First-principles data

[optB88-vdW] ReMoS₃Se (Pmm2) (remark: doubtful: it includes the strain energy of another functional's geometry): E_form = -0.6 eV/atom
[CHGNet 0.3.0 (machine-learned potential)] delafossite CuScO₂ (R-3m), under +1.5% shear between [11-20] and [1-100]: total energy per atom referenced to zero strain = 0.377 meV/atom, shear stress = 0.610 GPa
[DFT-r2SCAN] In₂SrAs₂ (P6₃/mmc), under uniaxial strain of -3.6% in the [11-20] direction, other dimensions fixed: calculated energy gap = 0.3 eV
[DFT-PBE] Mg7CdO8 (P2/m): me* = 0.34 m_0
[TPSS] AlFeLa₂O₆ (P4/mmm) (remark: doubtful): highest spin magnetic moment among all atomic sites = 2.156 Bohr magnetons
[GW (G0W0@PBE)] WSnO₅ (Pm), (001) in-plane biaxial strain of +1%: calculated smallest direct gap = 2.124 eV
[DFT-PBE] Al₇Cu₃Co₂Ru₂ (P4mm): a = 2.968 Å, c-axis lattice parameter = 20.61 Å, mass density = 6.401 g/cm^3, mean NN distance = 2.540 Å, shortest Al nearest-neighbour distance = 2.463 Å, first-shell Al bond distance (max.) = 3.064 Å
[PET-OMAD-S (machine-learned potential)] InBi₂N₃ (Immm): softest optical mode frequency at q = 0 (negative if unstable) = -218.8 cm⁻¹
[DFT-PBE] NiCoTiSi₃ (R3m), (0001) in-plane biaxial strain of -1%: mean atomic volume = 14 Å^3/atom
[MACE-MPA-0 (machine-learned potential)] Co3Cu3Sb2 (P-4m2): E_form = 0.1 eV/atom
[MACE-MPA-0+D3(BJ) (machine-learned potential)] Ga₂SeS (P3m1), P3m1 configuration, 33% heteroatomic pairs: energy relative to the P-6m2 ordering with 33% unlike pairs = 1.726 meV/atom
[DFT-PBE] TlCsBr₃ (Pm-3m), uniaxially strained by -1.5% along [110]: mass density = 4.747 g/cm^3, mean NN distance = 3.164 Å, shortest Cs nearest-neighbour distance = 4.092 Å, first-shell Cs bond distance (max.) = 4.187 Å, average Poisson strain = 0.536 %
[MACE-MPA-0 (machine-learned potential)] Ba2CaZr3O9 (Cmmm): softest optical mode frequency at q = 0 (negative if unstable) = -138.3 cm⁻¹
[AM05] CoLiF₄ (P2₁/c) (remark: not the ground state): mean atomic volume = 11 Å^3/atom; vs lab value: volume 10.65 Å³/atom (diffraction)
[DFT (LDA)] Cu₂SSe (R-3m) (remark: doubtful: it includes the strain energy of another functional's geometry): E_form = -0.1 eV/atom
[GFN1-xTB (tight binding)] CuPt-ordered In₂PAs, uniaxially strained by +1% along [0001]: softest optical mode frequency at q = 0 (negative if unstable) = 30.30 cm⁻¹
[PBE+D3] AlSb (F-43m), -1% uniaxial strain along [111]: directionally averaged hole effective mass (harmonic mean) = 0.180 m_0; vs lab value: unstrained AlSb (F-43m): hole mass 0.4 m_e (mean value)
[WC] Au₃Pd₂ (P4/mmm) (remark: doubtful): density of states within about 0.2 eV of the Fermi energy = 0.461 states/eV per atom
[PET-OMAD-S (machine-learned potential)] Ni₂AuCoSi₄ (Pm), (001) in-plane biaxial strain of -3%: mean atomic volume = 12 Å^3/atom
[DFT-r2SCAN] AuTe₂I (Pmma), under +4.5% shear between [010] and [100]: mean NN distance = 2.884 Å, shortest Au nearest-neighbour distance = 2.704 Å, first-shell Au bond distance (max.) = 2.721 Å
[DFT (LDA)] CaF2-type nickel disilicide, (110) in-plane biaxial strain of -2.4%: density of states within about 0.2 eV of the Fermi energy = 0.289 states/eV per atom, ⟨vF⟩ = 6.373 10⁵ m/s, total energy per atom referenced to zero strain = 12.72 meV/atom
[DFT-r2SCAN] monoclinic CDP (P2₁/m), under uniaxial strain of -4.5% in the [001] direction, other dimensions fixed: total energy per atom referenced to zero strain = 4.534 meV/atom, longitudinal stress in uniaxial tension (+) or compression (−) = -2.477 GPa
[revTPSS] PtMnSb (P4₂/mmc): calculated energy gap = 0.0 eV
[SCAN] GaInN₂ (P3m1) (remark: doubtful: it includes the strain energy of another functional's geometry): E_form = -0.2 eV/atom
[DFT-PBEsol] Sn₃Co₂Fe (Cmmm), uniaxially strained by +1% along [100]: mean atomic volume = 17 Å^3/atom
[rev-vdW-DF2] Sn₃GeO₄ (Cm) (remark: doubtful: the cell's symmetry or starting geometry may have kept it from a lower structure): mean atomic volume = 17 Å^3/atom
[DFT-PBE] ErS (erbium monosulfide) (Fm-3m), under uniaxial strain of +2.4% in the [001] direction, other dimensions fixed (remark: not the ground state): mean NN distance = 2.785 Å, shortest S nearest-neighbour distance = 2.785 Å, first-shell S bond distance (max.) = 2.852 Å
[DFT (LDA)] CoB (Pnma), +1.6% biaxial strain in the (001) plane: mean atomic volume = 8 Å^3/atom; vs lab value: unstrained CoB (Pnma): volume 7.86 Å³/atom (diffraction)
[PET-OMat-S (machine-learned potential)] Sn₇Se₆Te (C2/m): bulk modulus K = 43 GPa
[DFT-PBEsol] Al₂PSb (R3m), under +3.6% shear between [1-100] and [11-20]: softest optical mode frequency at q = 0 (negative if unstable) = 68.51 cm⁻¹
[HSE06@PBE] KGaF4 (I4/mcm), on the lattice of KAuF4: calculated smallest direct gap = 6.723 eV
[DFT-PBE] VTiO₄ (I-4m2), uniaxially strained by -3.6% along [001]: average Poisson strain = 0.959 %